[AM05] rhombohedral C1 Hf2 O1 (No. 160), at the lattice parameters of Hf2CN: density of electronic states g(E) within roughly 0.2 eV on either side of the Fermi level = 0.344 states/eV per atom
[r2SCAN meta-GGA] fcc Ir (No. 225), [001]–[110] shear strain: +3.6%: density of electronic states g(E) within roughly 0.2 eV on either side of the Fermi level = 0.881 states/eV per atom, ⟨vF⟩ = 8.074 10⁵ m/s, unscreened plasma energy averaged over polarisation directions = 10.83 eV, direction-averaged resistivity scaling figure of merit (ρ0λ) = 3.702 10⁻¹⁶ Ω m², E(ε) − E(0) = 16.18 meV/atom, shear component of the stress tensor = 10.20 GPa; vs measured: Ir (Fm-3m): product of resistivity and mean free path = 3.8 10⁻¹⁶ Ω m² (film, 295 K, by Fuchs' model, Fuchs-Sondheimer fit of resistivity against thickness)
[DFT (PBEsol)] AlB2-type TaB2: density of electronic states g(E) within roughly 0.2 eV on either side of the Fermi level = 0.336 states/eV per atom, ⟨vF⟩ = 8.793 10⁵ m/s, polycrystalline shear modulus in the Voigt-Reuss-Hill approximation = 215.6 GPa, VRH-averaged elastic modulus E = 528.2 GPa, elastic stiffness coefficient c11 = 635.1 GPa, elastic stiffness coefficient c12 = 142.8 GPa; vs measured: shear modulus = 228 GPa (powder), Young's modulus = 550 GPa
[r2SCAN meta-GGA] tetragonal Al3 Cu1 (No. 139): density of electronic states g(E) within roughly 0.2 eV on either side of the Fermi level = 0.324 states/eV per atom, ⟨vF⟩ = 13.11 10⁵ m/s, unscreened plasma energy averaged over polarisation directions = 10.58 eV, basal-plane Drude plasma energy ħω_p = 10.77 eV, ωp ∥ c = 10.19 eV, direction-averaged resistivity scaling figure of merit (ρ0λ) = 6.183 10⁻¹⁶ Ω m²
[r2SCAN+D4] hexagonal close-packed Tl, P = 2 GPa: density of electronic states g(E) within roughly 0.2 eV on either side of the Fermi level = 0.393 states/eV per atom, ⟨vF⟩ = 11.98 10⁵ m/s
[PW91] tetragonal Nb1 Ru2 Ti1 (No. 123): density of electronic states g(E) within roughly 0.2 eV on either side of the Fermi level = 0.794 states/eV per atom, ⟨vF⟩ = 3.114 10⁵ m/s
[r2SCAN meta-GGA] tetragonal ordered W0.25Mo0.75 (No. 123): density of electronic states g(E) within roughly 0.2 eV on either side of the Fermi level = 0.480 states/eV per atom, ⟨vF⟩ = 4.877 10⁵ m/s, unscreened plasma energy averaged over polarisation directions = 7.580 eV, basal-plane Drude plasma energy ħω_p = 7.657 eV, ωp ∥ c = 7.423 eV, direction-averaged resistivity scaling figure of merit (ρ0λ) = 7.390 10⁻¹⁶ Ω m²
[WC] HfTaC2 (P4/nmm): density of electronic states g(E) within roughly 0.2 eV on either side of the Fermi level = 0.262 states/eV per atom